DFT results

Task: estimate the DFT-r2SCAN result for Ba₂RuNbO₆ (P4/mmm) (1.5 GPa).
Answer: magnetization M 0.10 μB/atom

Task: estimate the PET-MAD-S 1.6 (machine-learned potential) result for GeSb₂SeTe₃ (Imm2) (remark: without LO-TO splitting).
Answer: highest optical phonon frequency at Γ 176 cm^-1

Task: estimate the MACE-MPA-0 (machine-learned potential) result for Ni₃SnBi (P-6m2).
Answer: wavenumber of the lowest-lying optical phonon at the Brillouin zone centre (negative if imaginary) 57.47 cm^-1

Q: What does DFT-PBE give for K3NaCu4Mo4N8 (I-4m2)?
A: The N(E) within ~0.4 eV of E_F is 0.565 states/eV per atom.

Q: What does r2SCAN+D4 give for a sheet of BiSbTe3 (remark: doubtful)?
A: The electron affinity is 4.32 eV.

Q: What does DFT-PBEsol give for ScLuF₆ (P2/m) (remark: doubtful)?
A: The theoretical E_g is 4.90 eV.

Task: estimate the PBE+D3(BJ)+SOC result for Au (I4/mmm).
Answer: theoretical E_g 0.00 eV
Experiment gives Au (phase not stated) a band gap of 0 eV (a metal, no gap).

Task: estimate the RPBE+D3 result for InGa₇Se₈ (P3m1) (shear strain of +2.4% between the [1-100] and [0001] directions).
Answer: reciprocal of the direction-averaged inverse hole effective mass 0.275 m_e

Q: What does r2SCAN+D4 give for Sb2O3 (Fd-3m) (+1% biaxial strain in the (001) plane, other dimensions held)?
A: The average electron effective mass is 0.58 m_e.

Task: estimate the HSE06@PBE result for GeSiO₄ (P2/c) (+2% (001) biaxial strain, out-of-plane dimension fixed).
Answer: theoretical E_g 4.19 eV

Task: estimate the GFN1-xTB (tight binding) result for Si7C6Ge (R3m) (at 4 GPa) (remark: doubtful: the k-mesh, or the interpolation on it, may be too coarse).
Answer: N(E) within ~0.4 eV of E_F 0.160 states/eV per atom

Q: What does DFT-PBEsol give for bcc iron (+2.25% uniaxial strain parallel to [110])?
A: The total density of states (TDOS) at E_F is 0.962 states/eV per atom, the average v_F is 4.087 10⁵ m/s, the DOS spin polarization near E_F is 50.58 %, the largest local magnetic moment (spin contribution) is 2.181 μB and the uniaxial stress (+ tensile, − compressive) is 5.827 GPa.
Experiment gives unstrained Fe (Im-3m) an ordered moment of 2.2 μB (for Fe, neutron scattering).